r2SCAN meta-GGA gives cubic NaCu₃TiSe₄ (space group P-43m, cubic) a calculated E_g of 1.57 eV.
PBE+D3(BJ) predicts that monoclinic VSn₂S₆ (space group C2/m, monoclinic) has a cell volume per atom of 20.5 Å^3/atom.
DFT (PBEsol) gives a neutral vacancy on the O sublattice (site 1 of 2) in rhombohedral AlInGa₂O₆ (space group R3, rhombohedral) (pure-element reservoirs, 40-atom supercell) a formation energy E_f of 4.14 eV.
HSE06@PBE predicts that the (100) surface of ZrO2 (space group P42/nmc) (5.4 Å film) has an electron affinity (EA) of 1.48 eV. Experiment gives ZrO2 (phase not stated) an electron affinity of 2.5 eV.
DFT (PBE) gives monoclinic HfGeSi₂O₈ (space group P2₁, monoclinic) (remark: doubtful: it includes the strain energy of another functional's geometry) a mixing enthalpy with respect to P21 HfSiO₄ and P21 GeSiO₄ of 6.972 meV/atom.
r2SCAN meta-GGA predicts that the (100) surface of KAuS (space group Cmcm) (9.4 Å film) has an E_vac − E_VBM of 4.40 eV.
PBE+D3(BJ) gives an atomically thin sheet of monoclinic In₆Se₅S (space group Cm, monoclinic) (1-layer slab) (remark: doubtful) an E_vac − E_VBM of 6.02 eV.
PET-OMAD-S (machine-learned potential) predicts that trigonal InGaSb₂ (space group P3m1, trigonal) has a Voigt–Reuss–Hill shear modulus of 21.32 GPa, an E_Hill of 55.01 GPa, an elastic stiffness constant C11 of 71.55 GPa, an elastic stiffness constant C12 of 31.87 GPa, an elastic stiffness constant C13 of 24.21 GPa and an elastic stiffness constant C33 of 89.91 GPa.
r2SCAN meta-GGA predicts that a thin (100)-oriented layer of ZrTiO₄ (~10 Å thick, outermost O replaced by Se) has an electron affinity (EA) of 4.75 eV.
MS2 gives a (110) slab of cubic BN (space group F-43m, cubic) (t_film = 6.4 Å) an electron affinity (EA) of 4.03 eV. In the lab, BN (cubic, F-43m) shows an electron affinity of -0.3 eV.
r2SCAN meta-GGA predicts that a (11-20) slab of rhombohedral In₂PAs (space group R3m, rhombohedral) (t_film = 8.6 Å) (remark: doubtful: it includes the strain energy of another functional's geometry) has a surface energy per unit area of 0.62 J m⁻².
rev-vdW-DF2 gives a sheet of 3R-MoS2 (space group R3m) (3 layers) (remark: doubtful) an E_vac − E_VBM of 5.62 eV. Experimentally, MoS2 (2H monolayer, P63/mmc) has an ionisation energy of 6.02 eV (monolayer, UPS).